DFT (PBE) gives monoclinic Ga₃Pd₇ (space group C2/m) ((001) biaxial strain, ε = -1%) a calculated band gap E_g of 0.00 eV.
HSE06@PBE predicts that a freestanding sheet of GeI₂ has a calculated minimum direct band gap of 3.217 eV.
BLYP gives β-Li3PO4 (space group Pmn21) an E_f of -2.44 eV atom⁻¹. In experiments on it, the formation enthalpy is -2096 kJ/mol, or -2.715 eV/atom (powder, 298.15 K, evaluated thermochemical data).
PBE+D3 predicts that tetragonal S₅Se₂Zn₇ (space group I4̄m2) has an E_f of -0.75 eV atom⁻¹.
DFT-LDA predicts that tetragonal O₅SnW (space group I4mm) (remark: doubtful) has a hole conductivity effective mass (directional harmonic mean) of 1.495 mₑ.
PET-OMat-S (machine-learned potential) gives cubic CPd₄ (space group Pm3̄m) an incompressibility of 174 GPa.
r2SCAN+D3(BJ) predicts that monoclinic BiSbSeTe₂ (space group Cm) (-0.8% axial strain in the [100] direction) has a unit-cell parameter a of 20.50 Å, a length of lattice vector b of 4.260 Å, a lattice parameter c of 7.380 Å, a D_calc of 6.912 g/cm^3, a ⟨d_NN⟩ of 2.923 Å and a shortest Se nearest-neighbour distance of 2.712 Å.
DFT (PBE) gives tetragonal MoO₇Sr₃V (space group I4mm) a magnetization M of 0.05 Bohr magnetons per atom.
EAM (force field) gives CoNi6Cu (space group P4/mmm) an incompressibility of 174 GPa.
WC predicts that SnS (space group F-43m) (remark: doubtful: it includes the strain energy of another functional's geometry) has a structural energy difference relative to the Cmcm form of 369.7 meV/atom.
revPBE predicts that tetragonal HfO₄Zr (space group P4̄m2) ((001) biaxial strain, ε = +3%) has a strain energy of 31.86 meV/atom and a ⟨σ_∥⟩ (tension positive) of 14.14 GPa.
DFT (PBEsol) predicts that tetragonal AsNa₆PSe₈ (space group P4̄) has a unit-cell parameter a of 7.254 Å, a lattice parameter c of 7.288 Å, a D_calc of 3.791 g/cm^3, a ⟨d_NN⟩ of 2.541 Å, a shortest P nearest-neighbour distance of 2.231 Å and a longest center-to-vertex distance in the P coordination polyhedron of 2.231 Å.
PET-OMAD-S (machine-learned potential) gives w-BN (space group P63mc) (+1.2% biaxial strain in the (0001) plane) (remark: without LO-TO splitting) a maximum zone-center phonon frequency (no LO-TO splitting) of 1106 cm^-1. When unstrained BN (hexagonal, AA' stacking, P63/mmc) is measured, the highest zone-centre phonon is 1366 cm⁻¹ (Raman spectroscopy).
MACE-MPA-0 (machine-learned potential) predicts that orthorhombic O₂Ti (space group Pnma) ((010) biaxial strain, ε = +4.5%) (remark: doubtful) has a strain energy of 40.04 meV/atom and a ⟨σ_∥⟩ (tension positive) of 7.841 GPa.
r2SCAN+D3(BJ) gives a freestanding sheet of O₄PbSn₃ a calculated band gap E_g of 2.85 eV.
vdW-DF-cx gives a sheet of WMoTe4 (+6% uniaxial strain along a shortest lattice vector) a CBM effective mass of 0.38 mₑ.
PET-OMat-S (machine-learned potential) predicts that LiAuSb (space group P42/mmc) has a mean atomic volume of 22.8 Å3/atom.
DFT (PBE) gives rhombohedral Te₃V₂ (space group R3̄) ((0001) biaxial strain, ε = +2%) a unit-cell parameter a of 6.992 Å, a lattice parameter c of 18.13 Å, a D_calc of 6.293 g/cm^3, a ⟨d_NN⟩ of 2.768 Å, a shortest V nearest-neighbour distance of 2.765 Å and a longest center-to-vertex distance in the V coordination polyhedron of 3.050 Å.
DFT (PBE) gives orthorhombic Ga₂LuPd (space group Cmmm) a mean density of states in a window of roughly ±0.2 eV centred on E_F of 0.507 states/eV per atom.
DFT (PBE) predicts that orthorhombic Hf₂O₈TiZr (space group Pmm2) (+1.5% axial strain in the [100] direction) has a mean atomic volume of 13.7 Å3/atom.
DFT (PBE) gives wurtzite InP (space group P6₃mc) an incompressibility of 61 GPa. As measured, InP (zincblende, F-43m) has a bulk modulus of 71.1 GPa (ultrasonic).
PBE+D3 predicts that orthorhombic GePb₃Sn₂ (space group Imm2) (strained +1.5% in shear between [100] and [010]) has a mean density of states in a window of roughly ±0.2 eV centred on E_F of 0.212 states/eV per atom, a strain energy of 0.278 meV/atom and a shear stress τ of 0.156 GPa.
PET-OMat-S (machine-learned potential) predicts that orthorhombic Al₉Ta₂Ti (space group Fmmm) has a polycrystalline shear modulus in the Voigt-Reuss-Hill approximation of 83.45 GPa and a VRH Young's modulus of 204.1 GPa.
DFT (PBE) gives MgHfSi2O7 (space group C2) (-1.5% uniaxial strain along [010]) a mean atomic volume of 11.6 Å3/atom.
Tersoff (force field) gives hexagonal O₂Si (space group P6₂22) a structural energy difference relative to the Ima2 form of 8.83 meV/atom.
DFT (PBEsol) gives orthorhombic O₃PbTi (space group Amm2) a mean atomic volume of 12.3 Å3/atom. Experimentally, O3PbTi (P4mm) has a volume of 12.68 Å³/atom (298 K, diffraction).
DFT (PBE) gives tetragonal Au₂CuIn (space group P4/mmm) a mean density of states in a window of roughly ±0.2 eV centred on E_F of 0.301 states/eV per atom and a mean Fermi velocity ⟨v_F⟩ of 11.45 10⁵ m/s.
r2SCAN meta-GGA predicts that trigonal Pb₆S₅Se (space group P3̄m1) (remark: doubtful: it includes the strain energy of another functional's geometry) has an E_f of -0.68 eV atom⁻¹.
DFT (PBEsol) gives t-Te a polycrystalline shear modulus in the Voigt-Reuss-Hill approximation of 23.54 GPa, a VRH Young's modulus of 58.15 GPa, an elastic constant C11 of 53.90 GPa, an elastic constant C12 of 13.11 GPa, an elastic constant C13 of 33.78 GPa and an elastic constant C33 of 88.40 GPa. In the lab, it shows a shear modulus of 16 GPa (trigonal), a Young's modulus of 41 GPa, a C11 of 32.7 GPa (single crystal, 295 K, sound velocity), a C12 of 9.1 GPa (single crystal), a C13 of 24.9 GPa (trigonal, single crystal, constant electric field) and a C33 of 72.2 GPa (single crystal, 295 K, sound velocity).
MACE-MPA-0 (machine-learned potential) gives trigonal Cd₅Mg₃ (space group P3m1) (+3% axial strain in the [11̄00] direction) a strain energy of 1.374 meV/atom and a uniaxial stress (tension positive) of 0.667 GPa.
DFT-LDA predicts that In2GaSb3 (space group P3m1) (+1% biaxial strain in the (0001) plane) has a mean atomic volume of 32.2 Å3/atom.
HSE06 hybrid DFT gives monoclinic GeO₂Zn (space group P2₁/m) a calculated band gap E_g of 1.92 eV.